Computed values

Ag₇Cu₂ intermetallic [C2/m, #12], (100) facet, 4.3 Å thick; BEEF-vdW (remark: doubtful: it includes the strain energy of another functional's geometry); surface energy 0.89 J/m2
Sc2CoP [Amm2]; BLYP; theoretical band gap 0.00 eV
Ga₄Al₆P₅Sb₅ [Cm, #8]; r²SCAN-L; theoretical gap between filled and empty levels 0.190 eV
LaRhPdSbAs, (100)-oriented film, about 9 Å thick, orientation given in the ordered crystal's axes, with iridium in place of the outermost rhodium; HSE03; density of states within about 0.2 eV of the Fermi level 0.446 states/eV per atom
Ir₂Si (iridium silicide) [Pnma, #62], point defect Ni_{Si}, 1 out of 8; MACE-MPA-0 (machine-learned potential); substitution energy 2.10 eV
Heusler TaCo₂Al; optPBE-vdW; density of states within about 0.4 eV of the Fermi level 0.520 states/eV per atom; spin polarisation near the Fermi level 2.70 %; largest spin moment on one atom 0.984 μB; vs measured: ordered moment = 0.75 μB (for Co)
Bi₄Sb₂S₂Te₇ [P1, #1], 2D form, 1-layer; HSE06+D3(BJ) (remark: doubtful); electron affinity 4.60 eV
CaPS₃ [R3̄, #148]; PET-MAD-S 1.6+D3(BJ) (machine-learned potential); volume 23.3 Å³/atom
CeTiGe (cerium titanium germanide) [P4/nmm, #129], (100) facet, 8.0 Å thick; PBEsol; net magnetic moment 0.32 μB/atom
ferroelectric LN, point defect Se_{O}, 1 out of 24; MACE-MPA-0+D3(BJ) (machine-learned potential); substitution energy 4.61 eV
Ir₂Pt intermetallic, (010)-oriented film, thickness ~12 Å, Rh replacing the outermost Ir atoms; vdW-DF-cx; work function 5.55 eV
barium titanium oxide [C2/m, #12], (001) facet, 6.0 Å thick; r2SCAN; electron affinity 1.73 eV; vs measured: BaTiO3 (phase not stated): electron affinity = 3.82 eV (conduction band minimum relative to vacuum)